At the PET-OMat-S (machine-learned potential) level, ZrVSb (I4/mmm) shows a minimum optical phonon frequency ω_min at the Γ point (imaginary modes negative) of 83.28 1/cm. According to DFT (LDA), Cd5Sn3Se8 (#166) ((0001)-plane biaxial strain: -1.5%) has an atomic volume of 23.1 Å³ per atom. According to PET-OMAD-S (machine-learned potential), IrAgTe4 (#10) (pressure: 1 GPa) (remark: without LO-TO splitting) has a highest optical phonon frequency at Γ of 176 1/cm. At the rVV10 level, 6H-cadmium diiodide (#156) shows an atomic volume of 36.6 Å³ per atom. In the lab, CdI2 (R-3m) shows a volume of 35.47 Å³/atom (diffraction). According to DFT-PBEsol, Al8As7Sb (#115) (remark: without LO-TO splitting) has a highest optical phonon frequency at Γ of 383 1/cm. At the WC level, Hf3TiCN3 (#221) shows a computed energy gap of 0.00 eV. At the PET-OMAD-S (machine-learned potential) level, MgHf2C (#166) (remark: without LO-TO splitting) shows a highest optical phonon frequency at Γ of 613 1/cm. According to MN12-SX, beta-tellurium(VI) oxide ((0001) plane strained biaxially by +2.4%, remaining dimensions unchanged) has a computed minimum direct energy gap of 2.904 eV.